Calculated properties

As measured, NbN (P63/mmc) has a volume of 10.55 Å³/atom (diffraction). PET-OMAD-S (machine-learned potential) gives δ′-niobium nitride [P6₃/mmc, no. 194] an average volume per atom of 10.5 Å^3/atom. RPBE gives a 2D form of BiSb₃Se₆ a formation energy from the elements of -0.26 eV atom⁻¹. PBEsol predicts that MnCo7 [P4/mmm] (+4.5% uniaxial strain along [100]) has a lattice parameter c of 6.841 Å, a calculated density of 9.237 g/cc, an average nearest-neighbor distance ⟨d_NN⟩ of 2.406 Å, a minimum first-shell distance around Mn of 2.424 Å, a d_max from Mn to its first coordination shell of 2.500 Å and a mean ε_trans of -1.179 %. PBEsol predicts that a 2D form of BiCdSbTe₄ has an electron affinity (EA) of 4.41 eV. LDA predicts that CuBSe₂ [P3m1, no. 156] has an average volume per atom of 16.6 Å^3/atom. PBEsol predicts that VTiO₄ [I4̄m2, no. 119] (+2.4% biaxial strain in the (110) plane) has a relative change in the (110) interplanar spacing of -2.522 %. When LaN (Fm-3m) is measured, the formation enthalpy is -72 kcal/mol (NaCl type). LAK gives NaCl-type lanthanum nitride a formation energy from the elements of -1.54 eV atom⁻¹. r²SCAN gives a 2D form of WSeTe (remark: doubtful) a valence band maximum below the vacuum level of 5.47 eV. PBE+D3 predicts that ZnCdSe₂ [P3m1, no. 156] has an average volume per atom of 25.8 Å^3/atom. LAK predicts that MoTi₂HfSi₄ [Pmmm, no. 47] has an electronic density of states near the Fermi level (within about 0.2 eV) of 0.492 states/eV per atom. PBE0@PBE predicts that MgSnO₂ [P2₁/m, no. 11] has a calculated band-gap energy of 3.28 eV. r²SCAN gives Si₂CSn [R3m, no. 160] (at 2 GPa) an electronic density of states near the Fermi level (within about 0.2 eV) of 0.257 states/eV per atom and an average band velocity magnitude at E_F of 10.24 10⁵ m/s. SevenNet-0+D3(BJ) (machine-learned potential) gives AlGaSe₃ [Cm, no. 8] a min. optical phonon freq. at Γ (imag. as negative) of 50.86 cm⁻¹. PBE predicts that TiSiC₂ [P6₃mc, no. 186] (remark: doubtful) has a harmonic mean of the directional hole effective masses of 1.635 m_e. TPSS gives InBiLa₂O₆ [P6̄m2, no. 187] (remark: doubtful: it includes the strain energy of another functional's geometry) a formation energy from the elements of -2.44 eV atom⁻¹. PBEsol predicts that In₄ScYN₆ [Cm, no. 8] has an effective mass of electrons of 0.33 m_e.